DFT results

When VN (Fm-3m) is measured, the shear modulus is 159 GPa (isotropic average). When VN (NaCl type, Fm-3m) is measured, the Young's modulus is 357 GPa. When WC-type VN (P-6m2, hexagonal) is calculated with PET-OMAD-S (machine-learned potential), the G_VRH is 258.0 GPa, the E_VRH is 605.5 GPa, the single-crystal elastic constant C11 is 615.0 GPa, the single-crystal elastic constant C12 is 124.1 GPa, the single-crystal elastic constant C13 is 126.2 GPa and the single-crystal elastic constant C33 is 820.7 GPa. When unstrained Ga2Se3 (β, Cc) is measured, the band gap is 1.98 eV (300 K, electrical). When beta-Ga2Se3 (Cc) (+1.5% biaxial strain in the (010) plane) is calculated with hybrid DFT (HSE06), the computed minimum vertical band gap is 2.048 eV. We ran AM05 on Au2Sn (I4/mmm) and found that its volume is 19 Å3/atom. When GaAl2N2P (P3m1, trigonal) (ε_[11-20] = -2.25%, uniaxial) is calculated with SevenNet-l3i5 (machine-learned potential), the volume is 14 Å3/atom. When AgIn2BiI6 (R3) is calculated with DFT (PBEsol), the me* is 0.43 mₑ. When Ru2PtAl3 (Cmmm, orthorhombic) (4.5 GPa) is calculated with DFT (PBEsol), the softest optical mode frequency at q = 0 (negative if unstable) is 116.1 cm-1. As measured, MgSiN2 (wurtzite-derived orthorhombic, Pna21) at ambient pressure has a highest zone-centre phonon of 1026 cm⁻¹ (powder, Raman). We ran DFT (PBEsol) on chalcopyrite MgSiN2 (5 GPa) (remark: without LO-TO splitting) and found that its maximum zone-center phonon frequency (no LO-TO splitting) is 888 cm-1. We ran hybrid DFT (HSE06) on CdZnHg2Se3Te (Cm, monoclinic) and found that its computed band gap is 0.4 eV. When MgZrO3 (Imma, orthorhombic) is calculated with hybrid DFT (HSE06), the volume is 12 Å3/atom. We ran PET-OMat-S (machine-learned potential) on AlB3N4 (P-4m2, tetragonal) (ε_[110] = +1.5%, uniaxial) and found that its volume is 7 Å3/atom. We ran DFT (r2SCAN) on InGeSb (P63mc, hexagonal) (remark: without LO-TO splitting) and found that its maximum zone-center phonon frequency (no LO-TO splitting) is 173 cm-1. Experimentally, MoS2 (R3m) has a volume of 17.73 Å³/atom (diffraction). When 3R-MoS2 (R3m) is calculated with r2SCAN+rVV10, the volume is 18 Å3/atom. We ran DFT (PBEsol) on BeZn2CdTe4 (P-42m, tetragonal) and found that its computed minimum vertical band gap is 1.370 eV. We ran DFT (LDA) on HgGeS (P3m1, trigonal) (remark: doubtful: it relaxed to a cell whose proportions differ from the given one's by over 8%) and found that its volume is 20 Å3/atom. We ran PBEsol+DMFT on YZrFeAl3 (R3m) and found that its largest paramagnetic-state d-shell local moment at long times is 1.398 Bohr magnetons, its maximum instantaneous local moment of a d shell is 2.164 Bohr magnetons and its mass enhancement m*/m is 1.796. We ran DFT (PBEsol) on InAl3P4 (Amm2, orthorhombic) (at the lattice parameters of InAl3As4) and found that its computed minimum vertical band gap is 1.459 eV. When ZnAs2 (Pna21) (on the lattice of ZnP2) is calculated with DFT (PBEsol), the softest optical mode frequency at q = 0 (negative if unstable) is 29.68 cm-1. When NaRbK2OI2 (I4mm, tetragonal) is calculated with r2SCAN+D3(BJ), the me* is 0.35 mₑ. When MgZn4SSe4 (I-4m2, tetragonal) (ε_[001] = +2%, uniaxial) is calculated with DFT (r2SCAN), the strain energy is 1.410 meV/atom and the uniaxial stress σ (positive in tension) is 1.020 GPa. We ran hybrid DFT (HSE06) on FrFeF6 (R-3, rhombohedral) and found that its volume is 19 Å3/atom. Experiment gives Mg2Cu (Fddd) a formation enthalpy of -29 kJ/mol (by calorimetry). When Mg2Cu (P63/mmc, hexagonal) is calculated with DFT (r2SCAN), the E_form is 0.0 eV per atom. We ran hybrid DFT (HSE06) on Ba3Bi2 (P-3m1) (on the lattice of Sr3Bi2) (remark: without LO-TO splitting) and found that its maximum zone-center phonon frequency (no LO-TO splitting) is 121 cm-1. We ran r2SCAN+D4 on Se2I (C2/m, monoclinic) (remark: doubtful: it includes the strain energy of another functional's geometry) and found that its E_form is -0.1 eV per atom. We ran MACE-MPA-0 (machine-learned potential) on ZrNiGe2 (P4/nmm, tetragonal) and found that its G_VRH is 71.56 GPa, its E_VRH is 178.2 GPa, its single-crystal elastic constant C11 is 212.4 GPa, its single-crystal elastic constant C12 is 85.16 GPa, its single-crystal elastic constant C13 is 90.10 GPa and its single-crystal elastic constant C33 is 127.2 GPa. We ran MACE-MPA-0 (machine-learned potential) on Sn5STe4 (R-3m, rhombohedral) and found that its G_VRH is 20.28 GPa, its E_VRH is 52.13 GPa, its single-crystal elastic constant C11 is 66.43 GPa, its single-crystal elastic constant C12 is 24.81 GPa, its single-crystal elastic constant C13 is 31.79 GPa and its single-crystal elastic constant C33 is 54.56 GPa. We ran mBEEF on GdMoN3 (Cmcm, orthorhombic) and found that its net spin moment is 1.4 μB per atom. When wurtzite-derived BeSiN2 (-0.8% (001) biaxial strain) is calculated with DFT (r2SCAN) (remark: without LO-TO splitting), the maximum zone-center phonon frequency (no LO-TO splitting) is 967 cm-1. When LaBi2O4Cl (P4/mmm, tetragonal) is calculated with DFT (r2SCAN) (remark: without LO-TO splitting), the maximum zone-center phonon frequency (no LO-TO splitting) is 517 cm-1. We ran DFT (r2SCAN) on Sc4GaN5 (R-3m, rhombohedral) and found that its direction-averaged hole mass mh (harmonic mean) is 0.655 mₑ. When Mg2CuGa3 (Pmm2, orthorhombic) is calculated with hybrid DFT (HSE06), the computed band gap is 0.0 eV. We ran PET-OMat-S (machine-learned potential) on ScV3B8 (P6/mmm) and found that its E_form is -0.8 eV per atom. When IrAsTe (Pmn21, orthorhombic) (+2% equibiaxial strain in (100), other strain components zero) is calculated with SCAN+rVV10, the strain energy is 17.71 meV/atom and the mean in-plane stress σ∥ (positive = tensile) is 6.783 GPa.